Crystal	Symmetry	System	Functional	Remark	Result	measured
niobium tungsten molybdenum selenide NbW$_2$MoSe$_8$	P3m1	antimony at the tungsten position (Sb$_{\mathrm{W}}$) (site 2 of 2), 1 in every 8 substituted	GFN1-xTB (tight binding)	doubtful: it relaxed to a cell whose proportions differ from the given one's by over 8%	density of states within about 0.4 eV of the Fermi level 0.382 states/eV per atom	-
Ta-Mo compound TaMo	Cmmm	(100) slab, 6.5 Å thin film	PBE	-	density of states at the Fermi level 1.726 states/eV per atom	-
α-Co(0001) slab	P6$_3$/mmc	7.9 Å thin film	LDA	-	density of states within about 0.2 eV of the Fermi level 0.935 states/eV per atom; spin polarisation near the Fermi level -63.63 %; largest spin moment on one atom 1.645 μB	-
TaNbWSe4S2	Cm	-	PBE+D3(BJ)	-	formation energy -0.87 eV/atom	-
willemite-II Si$_3$N$_4$	I$\bar{4}$3d	neutral interstitial hydrogen atom (H$_{\mathrm{i}}$), 28-atom host supercell, Si-rich regime	MACE-MPA-0+D3(BJ) (machine-learned potential)	-	formation energy 0.22 eV	-
palladium platinum germanide PdPtGe	P1	indium at the germanium position (In$_{\mathrm{Ge}}$) (site 1 of 3), 1 in every 9 substituted	r2SCAN	-	lattice constant a 3.626 Å; lattice constant b 6.651 Å; lattice constant c 6.720 Å; mean distance from the doped site to its 9 nearest neighbours 2.748 Å; change in volume per atom 1.511 %	-
strontium cobalt arsenide SrCo$_2$As$_2$	I4/mmm	(101) slab, 3.7 Å thin film	PBEsol	-	mean distance to the nearest neighbour 2.407 Å; distance between the film's outermost nuclei 2.819 Å; shortest distance between two atoms 2.243 Å	-
Ba-Fe-Al compound BaFe$_2$Al$_9$	P6/mmm	nickel at the iron position (Ni$_{\mathrm{Fe}}$), 1 in every 4 substituted	AM05	-	density of states within about 0.4 eV of the Fermi level 0.432 states/eV per atom	-
Fe$_3$Co$_3$LiSiGe$_3$	R3m	-	WC	-	net magnetic moment 0.54 μB/atom	-
1T-SnSe2	P-3m1	sheet, 1 layer	LDA	-	ionization energy 6.16 eV	-
beta-MgCl$_2$	P$\bar{3}$m1	two-dimensional crystal, 4 layers thick	PBE	-	theoretical band gap 5.72 eV	bulk MgCl2 (R-3m): band gap 7.5 eV (estimated from Cl K X-ray emission and absorption spectra)
lutetium indium oxide LuInO$_3$	R$\bar{3}$	(10$\bar{1}$1) slab, 9.2 Å thin film	RPBE	-	surface energy 1.53 J/m2	-